Calculated properties

Calculations on potassium boride (KB₆) (#221) with DFT-PBEsol yield a logarithmic average phonon frequency ω_log of 67.7 meV and an electron–phonon coupling constant times mean square phonon energy of 1852 meV². With r²SCAN+rVV10, we obtain for Ta₂SiCS₄ (#164) an E_form of -0.89 eV atom⁻¹. Calculations on potassium lutetium zinc germanide (K₂Lu₃Zn₆Ge₄) (#164) (wavelength: 633, thickness: 10) with DFT-r2SCAN yield a CIE b* of -5, a C* (CIE L*C*h) of 6, a planar-surface α_s of 52 %, a visible light transmittance of a film 10 nm thick of 25 %, a spectral width of the hyperbolic region of 0.40 eV and a difference in reflectivity between polarization directions at a wavelength of 633 nm of 7 points. With BEEF-vdW, we obtain for GaAlH6 (R-3) (compare: mixture) a DFT formation energy E_form (BEEF-vdW) of 0.174 eV atom⁻¹, a BEEF-vdW ensemble standard deviation of the formation energy of 0.123 eV atom⁻¹, an ensemble uncertainty of the reaction energy for formation from the competing phases of 37 meV/atom and a fraction of the ensemble in which it is lower in energy than the mixture of competing phases of 0.0 %. With r²SCAN+rVV10, we obtain for Ge₃Se₂Br₂ (#4) a density of 4.87 g/cm^3, a formation energy ΔE_cp relative to the most competing phases of 52 meV/atom and an atomisation energy per atom of 3.26 eV atom⁻¹. With DFT-r2SCAN, we obtain for BaTiO3 (I4cm) (remark: without LO-TO splitting) a highest optical phonon frequency at Γ of 758 cm^-1. In the lab, BaTiO3 (tetragonal perovskite, P4mm) shows a highest zone-centre phonon of 520 cm⁻¹ (powder, 300 K, Raman spectroscopy). Calculations on intermetallic K₂Na₆Ni₃Ga₄ (#164) with r²SCAN+rVV10 yield an average volume per atom of 30.0 A^3/atom. Calculations on strontium platinum hydride (Sr₂PtH₆) (#225) with DFT-r2SCAN yield a magnetic moment per atom of 0.00 Bohr magnetons per atom. With r²SCAN+rVV10, we obtain for Tl2LaI5 (P21/m) a conduction-band effective mass of 6.51 m_0. Calculations on titanium sulfide (TiS) (#194) (compare: structure) with DFT-PBE yield a DFT-PBE atomic volume of 14.86 A^3/atom and a PBE formation energy of -1.442 eV atom⁻¹. In experiments on TiS (P63/mmc), the volume is 15.18 Å³/atom (diffraction) and the formation enthalpy is -65 kcal/mol (298 K). Calculations on NaZnP (P4/nmm) with vdW-DF3-opt2 yield a magnetic moment per atom of 0.00 Bohr magnetons per atom. With DFT-r2SCAN, we obtain for scandium silicide (Sc₅Si₃) (#193) a magnetic moment per atom of 0.00 Bohr magnetons per atom. With r²SCAN+rVV10 with independent particles and HSE06's gap, we obtain for rubidium lithium scandium chloride (Rb₂LiScCl₆) (#225) a high-frequency dielectric constant ε_∞ in the independent-particle approximation of 2.99, a V-number of 36.9, a polarization anisotropy of the absorption onset of 0.00 eV and an optical absorption coefficient α at 589 nm of 0.00 per μm. Calculations on potassium bismuth niobium oxide (KBiNb₂O₇) (#1) with DFT-HSE06 yield a magnetic moment per atom of 0.00 Bohr magnetons per atom. With DFT-PBE, we obtain for CsCl-type VRu a density of 9.28 g/cm^3, a formation energy ΔE_cp relative to the most competing phases of -11 meV/atom, an atomisation energy per atom of 6.30 eV atom⁻¹ and a density of states at the Fermi level of 1.43 per eV per atom. Calculations on potassium copper selenide (KCu₃Se₃) (#223) with DFT-PBEsol yield a density of 5.13 g/cm^3 and a density of states at the Fermi level of 0.66 per eV per atom. Calculations on thallium lanthanum tin chloride (TlLaSnCl₆) (#143) with r²SCAN+rVV10 yield a magnetic moment per atom of 0.00 Bohr magnetons per atom. With DFT-PBEsol, we obtain for CaLaN₂H (#186) a magnetic moment per atom of 0.00 Bohr magnetons per atom. Calculations on NaSnO(PO4) (C2/c) (element: Sn) with r²SCAN, calibrated yield an isomer shift δ(¹¹⁹Sn) of 0.04 mm/s. Calculations on ordered Cs₀.₅Li₀.₅O (#63) with r²SCAN with independent particles and HSE06's gap, where absorption reaches 1 per μm (remark: by direct transitions alone, 0.22 eV above the indirect gap) yield an optical absorption edge taken at α = 1 μm⁻¹ of 4.12 eV. With DFT-r2SCAN, we obtain for BaTh2Pd3P3 (P-6m2) a magnetic moment per atom of 0.00 Bohr magnetons per atom. With vdW-DF3-opt2, we obtain for ScTeCl (#59) a magnetic moment per atom of 0.00 Bohr magnetons per atom. With DFT-r2SCAN, we obtain for platinum aluminum silicide (Pt₄Al₅Si₃) (#121) an average volume per atom of 16.5 A^3/atom. With DFT-r2SCAN, we obtain for Sr2AlSbO6 (I4/mmm) an E_form of -2.77 eV atom⁻¹. Calculations on thorium platinum germanide (Th₂PtGe₂) (#186) with PBEsol, Reuss's bound at 300 K yield a PBEsol-calculated K_Reuss at 300 K of 105 GPa. With DFT-r2SCAN, we obtain for manganese zinc gallium germanide (MnZnGaGe₂) (#67) a magnetic moment per atom of 0.00 Bohr magnetons per atom. Calculations on potassium palladium telluride (K₂PdTe₂) (#71) with DD-RSH-CAM with spin-orbit coupling yield a calculated band gap of 1.35 eV. Calculations on intermetallic ZrGa₂Al (#139) with DFT-PBEsol yield a room-temperature resistivity of 11.2 μΩ cm. Calculations on lead hafnium oxide (PbHfO₃) (#160) with DFT-r2SCAN yield an average volume per atom of 14.3 A^3/atom. Experimentally, PbHfO3 (Pbam) has a volume of 13.97 Å³/atom (diffraction). With DFT-PBEsol, we obtain for copper mercury selenide (CuHgSe₂) (#115) a logarithmic average phonon frequency ω_log of 7.4 meV, a London penetration depth λ_L in the clean limit of 66 nm, a coherence length ξ of the defect-free superconductor of 364 nm and an electron–phonon coupling constant times mean square phonon energy of 102 meV². Calculations on intermetallic NaCaBi (#36) with a learned potential, on a structure that the potential relaxed and DFT didn't yield an equilibrium volume V_0 from ML force field relaxation only (no DFT relaxation) of 29.25 A^3/atom, an energy of formation ΔE_f from a machine-learned interatomic potential at the geometry optimized with that potential rather than DFT of -0.716 eV atom⁻¹ and a ML-potential decomposition energy (negative if stable, structure relaxed by the potential and not by DFT) of 65 meV/atom. With rev-vdW-DF2, we obtain for CsBiOBr₂ (#123) an E_form of -1.21 eV atom⁻¹.